Benchmark for Tb2O2Te (I4/mmm)

Lattice constant a. Calculations give 3.891 Å with DFT-PBEsol. Experiment gives 3.937 Å (powder X-ray diffraction) and 3.939 Å (diffraction).

Lattice constant c. Calculations give 12.34 Å with DFT-PBEsol. In the lab it is 12.454 Å (diffraction).

Volume. Calculations give 18.68 Å³/atom with DFT-PBEsol, 19.67 Å³/atom with DFT-PBE, 19.65 Å³/atom with SevenNet-l3i5 (machine-learned potential), 19.13 Å³/atom with r2SCAN+rVV10 and 19.34 Å³/atom with DFT (r2SCAN). Experiment gives 19.32 Å³/atom (diffraction).